DFT results

O8 Ti1 V3 in P2/m, No. 10, at 15 gigapascals | r²SCAN | volume: 9.4 Å³/atom
ordered CaBr1.5Cl0.5 in Pm, No. 6, uniaxial [001] strain of +2.4%, laterally clamped | revTPSS | hole effective mass (harmonic mean over directions): 1.655 m_0
S1 Te2 V2 in P-6m2, No. 187, under +1.8% shear between [1-100] and [11-20] | GGA-PBEsol | degree of spin polarisation around E_F: -51.26 % | largest atomic spin magnetic moment: 1.062 μB | strain energy E_s: 0.331 meV per atom | shearing stress: 0.307 GPa
Bi1 In1 S2 Te1 in Imm2, No. 44, at 4 gigapascals | LDA (remark: doubtful) | hole effective mass (harmonic mean over directions): 0.610 m_0
Hf2 O8 Ti1 W1 in Pm, No. 6 | SevenNet-l3i5 (machine-learned potential) | volume: 12.1 Å³/atom
ordered Al0.5In0.5GaO3 in P-3m1, No. 164 | SCAN | hole effective mass (harmonic mean over directions): 1.899 m_0
ordered AlAs0.75Sb0.25 in R3m, No. 160, at 8 gigapascals | r2SCANh | calculated VBM–CBM gap: 1.13 eV
HfZr2C2N in P3m1 | PET-OMAD-S (machine-learned potential) | G_Hill: 158.7 GPa | VRH-averaged elastic modulus E: 387.0 GPa | elastic tensor component C11: 433.5 GPa | elastic tensor component C12: 120.2 GPa | elastic tensor component C13: 138.4 GPa | elastic tensor component C33: 406.8 GPa
TiMoN2 in P-6m2, -2.4% uniaxial strain along [1-100] | GGA-PBEsol | density of states within about 0.2 eV of the Fermi energy: 0.554 states/eV per atom | average v_F: 2.544 10⁵ m/s
Nd2 Ni1 O4 in I4/mmm, No. 139 | HSE (remark: doubtful: the run may have ended in a false, metastable or unconverged electronic or spin state) | calculated VBM–CBM gap: 0.00 eV
ordered Zr0.5Hf0.5O2 in P2/c, No. 13, at the lattice parameters of ZrTiO4 | HSE | calculated VBM–CBM gap: 6.10 eV
L12 Fe3Ga, +1.5% uniaxial strain parallel to [001] | WC | density of states within about 0.2 eV of the Fermi energy: 0.541 states/eV per atom | average v_F: 2.626 10⁵ m/s | degree of spin polarisation around E_F: -4.07 % | largest atomic spin magnetic moment: 2.334 μB [experiment: unstrained Fe3Ga (Fm-3m): ordered moment 1.7 μB (for Fe)]